LaNi5 (P6/mmm): calculated and measured properties

Shear modulus
- calculated, DFT (LDA): 68 GPa
- expt.: 59.2 GPa (ultrasound)
- expt.: 62.34 GPa (polycrystal, 0 K, resonant ultrasound)
- expt.: 55.5 GPa (single crystal)